Simulation summary

PBEsol predicts that L10 FeNi (-3% [110] uniaxial strain) has a mean transverse strain of 1.220 %.
r2SCAN predicts that chromium arsenide in P63/mmc, #194 has a density of states within about 0.2 eV of the Fermi level of 0.407 states/eV per atom, a mean Fermi velocity of 4.040 10⁵ m/s, a spin polarisation near the Fermi level of 87.67 % and a largest spin moment on one atom of 3.251 μB. Experimentally, CrAs (orthorhombic MnP-type, Pnma) has an ordered moment of 1.7 μB (powder, for Cr, neutron diffraction).
MACE-MPA-0 (machine-learned potential) gives a nanosheet of MoSe4W (uniaxial ΔL/L_0 = +1.5% along the in-plane direction orthogonal to a shortest lattice vector) an energy relative to the unstrained cell of 2.356 meV/atom and a uniaxial stress, positive in tension of 1.558 N/m.
PET-MAD-S 1.6+D3(BJ) (machine-learned potential) gives antimony tribromide in C2/m, #12 (-2.4% [100] uniaxial strain) an energy relative to the unstrained cell of 1.346 meV/atom and a uniaxial stress, positive in tension of -0.542 GPa.
revTPSS predicts that HfI2Sr in P-3m1, #164 has a calculated band gap of 0.00 eV.
r2SCAN gives Sr2NbTiO6 in P4/mmm (remark: doubtful) a formation energy of -3.34 eV/atom.
PBE predicts that C4Hf2NbTa in Imm2, #44 has a density of states within about 0.4 eV of the Fermi level of 0.277 states/eV per atom.
WC predicts that Cu2InScO4 in P-3m1 has a volume of 13.2 Å³/atom.
r2SCAN gives tin disulfide in Fd-3m, #227 ([110] axis strained by +2%, remaining dimensions unchanged) a lowest optical phonon at the zone centre (negative if imaginary) of 63.28 cm⁻¹, a mean electronic relative permittivity of 6.330 and a long-wavelength refractive index (mean over directions) of 2.516. When unstrained SnS2 (P-3m1) is measured, the electronic permittivity is 5.7 (along c) and the refractive index is 2.85 (in the basal plane).
LDA+SOC predicts that NaAs in P4/mmm (remark: doubtful) has a density of states within about 0.2 eV of the Fermi level of 0.295 states/eV per atom.
PET-MAD-S 1.6 (machine-learned potential) predicts that CdZn4S5 in R3m (+2.25% uniaxial strain along [0001], other dimensions held) has an energy relative to the unstrained cell of 4.417 meV/atom and a uniaxial stress, positive in tension of 2.982 GPa.
r2SCAN predicts that Na4SSe in Amm2, #38 has a formation energy of -1.18 eV/atom.